Compound	Symmetry	Case	Theory	Remark	Result	measured
SrCuRuGe2	I-4m2	-	r²SCAN	-	room-temperature resistivity 39.3 micro-ohm cm	-
Mg6IrRh2Cu3	C2/m	-	HSE	-	theoretical bandgap 0.00 eV	-
TaIr2Cu	I4/mmm	-1.6% biaxial strain in the (001) plane	PET-MAD-S 1.6 (machine-learned potential)	-	mean atomic volume 14.5 Å3/atom	-
K2Li2TeSe	Pmc21	-	WC	doubtful: it includes the strain energy of another functional's geometry	ΔE_mix vs. Pnma KLiTe and Pnma KLiSe 13.01 meV/atom	-
Mg4TeO7	R3	-	r²SCAN	doubtful: the cell and its end members may not have kept one structure	ΔE_mix vs. Pa-3 MgO2 and Pa-3 MgTe2 265.6 meV/atom	-
Sn3Se4Te2	P-3m1	-	rVV10	-	lowest optical phonon frequency at Γ (imaginary shown as negative) 19.98 cm⁻¹	-
Rb2TlI3	Immm	-	GW (G0W0@HSE06)	-	theoretical E_g^dir 5.542 eV	-
Au3PS4	Pmn2_1	-	HSEsol	-	theoretical E_g^dir 2.279 eV	-
ZrInSb2	Amm2	-	PET-OMat-S (machine-learned potential)	without LO-TO splitting	highest optical phonon frequency at Γ 168 cm⁻¹	-
Sb2Se2Te	R3m	+1.2% uniaxial strain along [1-100]	HSE06+D3(BJ)	-	mean atomic volume 26.9 Å3/atom	unstrained Sb2Se2Te (R3m): volume 28.79 Å³/atom (diffraction)
NiPt	R-3m	+0.75% biaxial strain in the (10-10) plane	CHGNet 0.3.0 (machine-learned potential)	-	lowest optical phonon frequency at Γ (imaginary shown as negative) 30.91 cm⁻¹	-
Hf4ZnC2P	P-6m2	-	AM05	-	D(E) averaged from about 0.2 eV below to about 0.2 eV above E_F 0.515 states/eV per atom	-
Zr2Zn2GaSn	P-6m2	-	PET-OMAD-S (machine-learned potential)	-	formation energy -0.43 eV/atom	-
Zr2CoNi	P21/m	-	r²SCAN	-	formation energy -0.34 eV/atom	-
CsCdBiCl6	P312	-	GGA-PBEsol	-	mean atomic volume 35.3 Å3/atom	-
Mg3Sc3Zn2Al	P-62m	-	r²SCAN	-	mean atomic volume 20.1 Å3/atom	-
Sr3Bi2Se6	R-3m	-	DD-r2SCANH	-	theoretical bandgap 1.49 eV	-
Ti6PdAs2	P-62m	-	GGA-PBEsol	-	single-crystal elastic constant C33 205.8 GPa; single-crystal elastic constant C44 91.71 GPa; Poisson's ratio (Voigt–Reuss–Hill average) 0.281; longitudinal sound speed in the polycrystalline material 6.300 km s⁻¹; speed of sound (shear waves, polycrystal) 3.477 km s⁻¹; Debye temperature Θ_D from the average sound velocity 459.7 K	-
RbKBi2F8	C2/m	-	r²SCAN	-	crystal density 5.431 g cm⁻³; average nearest-neighbor distance ⟨d_NN⟩ 2.380 Å; a 14.43 Å; unit cell dimension b 4.148 Å; cell parameter along the c axis 7.195 Å; conventional unit-cell parameter β 99.52 °	-
TaPd2Zn	P4/mmm	-	OFR2	-	D(E) averaged from about 0.2 eV below to about 0.2 eV above E_F 0.473 states/eV per atom	-
CsK2BiF6	R3	-	SevenNet-l3i5 (machine-learned potential)	-	polycrystalline shear modulus in the Voigt-Reuss-Hill approximation 10.63 GPa; Young's modulus (Voigt–Reuss–Hill average) 27.71 GPa; single-crystal elastic constant C11 45.06 GPa; single-crystal elastic constant C12 21.80 GPa; single-crystal elastic constant C13 16.34 GPa; single-crystal elastic constant C33 24.85 GPa	-
LiRhS2	P-3m1	-	RPA@r2SCAN	-	formation energy -1.00 eV/atom	-
CuTiP2	P4/nmm	-	MACE-MPA-0 (machine-learned potential)	-	single-crystal elastic constant C44 75.63 GPa; Poisson's ratio (Voigt–Reuss–Hill average) 0.298; longitudinal sound speed in the polycrystalline material 6.339 km s⁻¹; speed of sound (shear waves, polycrystal) 3.401 km s⁻¹; Debye temperature Θ_D from the average sound velocity 479.5 K	-
NaAu3SnTe4	P-43m	-	SevenNet-l3i5 (machine-learned potential)	-	mean atomic volume 34.3 Å3/atom	-
Mo3TeS8	R-3m	-	rev-vdW-DF2	-	magnetic moment 0.15 Bohr magnetons per atom	-
Mg3V2O8	Cmce	+3.6% uniaxial strain along [001], other dimensions held	PBE0	-	theoretical bandgap 5.69 eV	unstrained Mg3V2O8 (Cmce): optical gap 3.85 eV (fundamental absorption boundary, optical absorption)
Pb3S2Cl2	C2/m	-	mBEEF	-	theoretical bandgap 1.94 eV	-
InGaAl2Sb4	P-4m2	at 2 GPa	HSE	-	theoretical E_g^dir 1.359 eV	-
ZnSbO2I	P2_1/m	-	HSE	doubtful: it relaxed to a cell whose proportions differ from the given one's by over 8%; without LO-TO splitting	highest optical phonon frequency at Γ 642 cm⁻¹	-
ZrAuCl6	P-1	-2% biaxial strain in the (010) plane	r2SCAN+D3(BJ)-ATM	-	D(E) averaged from about 0.2 eV below to about 0.2 eV above E_F 0.570 states/eV per atom; elastic strain energy 4.702 meV/atom; average in-plane stress (tensile positive) -1.519 GPa	-
cubic CABB	-	at 1 GPa	TASK	-	electron effective mass 0.31 m0	-
BaCaBiAsO6	R3	-	HSE	-	electron effective mass 0.40 m0	-